Cs₂AgGaCl₆ (Fm3̄m) | r2SCAN+rVV10 | cell volume per atom: 26.4 Å³/atom
ErOCl (P6₃mc) | r2SCAN+rVV10 | ΔEf: -3.57 eV atom⁻¹; vs lab value: ErOCl (R-3m): formation enthalpy -1003 kJ/mol (powder, 298 K, oxide melt drop solution calorimetry)
Ag₄₄O₁₅ (P4̄2m) | r²SCAN | cell volume per atom: 17.6 Å³/atom
BaIrB (Cmce) | r²SCAN | degree of current spin polarization (negative when minority-spin dominated): 0.0 % | minimum plasma frequency over all directions: 0.86 eV | maximum directional plasma frequency ωp,max: 2.30 eV | bulk resistivity times mean free path, ρ0λ: 50.3 10⁻¹⁶ Ω m² | resistivity times electron mean free path along the axis where the product is smallest: 31.6 10⁻¹⁶ Ω m² | (ρλ)_max (worst axis): 164.0 10⁻¹⁶ Ω m²
Na₂Cu₂S₂Br (R3̄m) | r2SCAN+rVV10, for the best-conducting or the mean polarisation | first plasmon energy Ep (best-conducting or mean polarisation): 1.55 eV
Zn2GaTe2Cl3 (C2) | r2SCAN+rVV10 | cell volume per atom: 28.1 Å³/atom
Ca₂Ti₃O₈ (P2/m) | HSE | calculated bandgap energy: 4.24 eV
BaCoRuSb2 (I-4m2) | GGA-PBEsol | intrinsic (phonon-limited) resistivity along the easy transport direction at room temperature: 47.00 uOhm cm | electrical resistivity anisotropy ratio (max/min): 1.20 | phonon-limited electrical resistivity at 77 K from the Ziman formula: 10.13 uOhm cm | temperature coefficient of the phonon-limited resistivity at room temperature: 0.35 % per K | τ_Drude(300 K): 11.0 fs | Drude plasma frequency ωp from PBEsol: 2.99 eV
aluminium tantalate (P3₁21) | r2SCAN+rVV10 | ΔEf: -3.06 eV atom⁻¹
TiRh₃ (Pm3̄m) | r²SCAN | calculated density: 10.58 g/cm³ | DOS at EF: 0.82 per eV per atom; vs lab value: density 10.51 g/cm³
mercury(II) iodate (P2₁) | r²SCAN | cell volume per atom: 16.1 Å³/atom; vs lab value: volume 15.72 Å³/atom (diffraction)
CsBiP2Se6 (Pc) | r²SCAN | calculated density: 4.46 g/cm³ | energy above the convex hull of competing phases: 46 meV/atom | atomization energy per atom: 2.96 eV atom⁻¹
RbCuO (Cmcm) | r2SCAN+rVV10 | calculated density: 3.99 g/cm³ | energy above the convex hull of competing phases: 15 meV/atom | atomization energy per atom: 3.66 eV atom⁻¹
ThMoB₄ (Cmmm) | r²SCAN | ΔEf: -0.60 eV atom⁻¹
MoPd₄ (I4/m) | r²SCAN | degree of current spin polarization (negative when minority-spin dominated): 0.0 % | minimum plasma frequency over all directions: 4.07 eV | maximum directional plasma frequency ωp,max: 4.19 eV | bulk resistivity times mean free path, ρ0λ: 10.8 10⁻¹⁶ Ω m² | resistivity times electron mean free path along the axis where the product is smallest: 10.5 10⁻¹⁶ Ω m² | (ρλ)_max (worst axis): 11.0 10⁻¹⁶ Ω m²
Hg₂CdSnF₆ (Pnnm) | r²SCAN | cell volume per atom: 17.8 Å³/atom